DFT results

Ba2HfTiO6 [P4/mmm], at 1.5 GPa; DFT-PBEsol; calculated band-gap energy 1.84 eV; vs measured: BaHf0.5Ti0.5O3 (alloy, amorphous): optical gap = 4.6 eV (film, spectroscopic ellipsometry)
ZrPtAs2Cl2 [P2/m]; MACE-MPA-0 (machine-learned potential); formation enthalpy -0.51 eV per atom
Ho5Mn2B2C5 [Cmmm]; DFT-PBE; formation enthalpy -0.21 eV per atom
brucite (MgH2O2), +4.5% shear strain between [0001] and [1-100]; r2SCAN+D3(BJ); calculated lowest direct bandgap 5.296 eV
hexagonal close-packed copper; RPBE (remark: doubtful: it includes the strain energy of another functional's geometry); E − E_bcc -29.93 meV atom⁻¹
SnGeSiO6 [P2]; SevenNet-l3i5 (machine-learned potential); volume per atom 17.6 Å3/atom
CaPbZr2O6 (calcium lead zirconium oxide) [I-42m]; revTPSS (remark: doubtful: it includes the strain energy of another functional's geometry); formation enthalpy -2.90 eV per atom
LiH [Fm-3m], +0.8% uniaxial strain along [111]; PET-OMAD-S (machine-learned potential); volume per atom 7.8 Å3/atom; vs measured: unstrained LiH (Fm-3m): volume = 8.16 Å³/atom (diffraction)
Ba3Ti2SnO9 (barium titanium tin oxide) [Amm2]; DFT-PBE; volume per atom 13.6 Å3/atom
Co10B4CTe [I422]; MACE-MPA-0 (machine-learned potential); Voigt–Reuss–Hill shear modulus 78.78 GPa; E_Hill 212.8 GPa; elastic stiffness constant C11 325.5 GPa; elastic stiffness constant C12 199.9 GPa; elastic stiffness constant C13 179.9 GPa; elastic stiffness constant C33 370.3 GPa
TaTi3Si4 (tantalum titanium silicide) [Pmmm], -0.8% biaxial strain in the (001) plane; DFT (r2SCAN); unit-cell edge length a 3.549 Å; unit cell dimension b 4.362 Å; c-axis length 7.593 Å; ρ 6.172 g/cm3; nearest-neighbor distance averaged over all atoms 2.592 Å; shortest Ti–X distance (X in the first shell) 2.576 Å
ordered Cd0.5Zn0.5S0.25Te0.75 [Cm], on the lattice of Mg2Zn2STe3; PBE0@PBE; calculated lowest direct bandgap 2.062 eV
ordered Cd0.5Hg0.25Zn0.25S [P3m1], -2% uniaxial strain along [11-20]; PBE+D3; calculated band-gap energy 0.66 eV
Pb3S2Se [Immm]; DFT (r2SCAN) (remark: doubtful: it includes the strain energy of another functional's geometry); formation enthalpy -0.68 eV per atom
ScSbO4 [Cmmm]; mBJ; calculated lowest direct bandgap 2.968 eV
MnZn intermetallic [Pm-3m]; DFT-PBEsol; volume per atom 12.7 Å3/atom; vs measured: volume = 14.47 Å³/atom (diffraction)
TiMoSTe3 [P3m1], -1.5% uniaxial strain along [0001]; rev-vdW-DF2; strain energy per atom 0.776 meV atom⁻¹; uniaxial stress σ (positive in tension) -0.628 GPa
ordered Cd0.25Zn0.75S0.75Se0.25 [R3m], -1.5% uniaxial strain along [0001], other dimensions held; Stillinger-Weber (force field); strain energy per atom 2.145 meV atom⁻¹; uniaxial stress σ (positive in tension) -2.095 GPa
zinc-blende AlP [F-43m], -0.8% biaxial strain in the (001) plane; DFT (LDA); calculated band-gap energy 1.43 eV; vs measured: unstrained AlP (zincblende, F-43m): band gap = 2.45 eV (298 K, indirect)
Mg5ZnTe6 [P31m]; DFT (r2SCAN); volume per atom 32.8 Å3/atom
Ti2HfCN2 [I4mm], -2.4% biaxial strain in the (001) plane; DFT-PBEsol; D(E) averaged from about 0.2 eV below to about 0.2 eV above E_F 0.293 states/eV per atom; strain energy per atom 28.16 meV atom⁻¹; direction-averaged in-plane stress σ_ip (positive for tension) -19.18 GPa
CaPbHfTiO6 [Pm]; DFT (r2SCAN); conventional unit cell angle β 90.04 deg
3C-silicon carbide [F-43m]; rev-vdW-DF2; Voigt–Reuss–Hill shear modulus 188.0 GPa; E_Hill 436.5 GPa; relative energy E_rel (reference: P-6m2 structure) -530.9 meV atom⁻¹; ν_VRH 0.161; empirically predicted hardness H_V 28.38 GPa; vs measured: shear modulus = 168.3 GPa (β, cubic), Young's modulus = 410 GPa (β, whisker), Poisson's ratio = 0.16 (β, cubic, polycrystal, CVD material), microindentation hardness = 25.5 GPa (β)
indium(III) arsenide [Immm]; PBE+D3(BJ); D(E) averaged from about 0.4 eV below to about 0.4 eV above E_F 0.541 states/eV per atom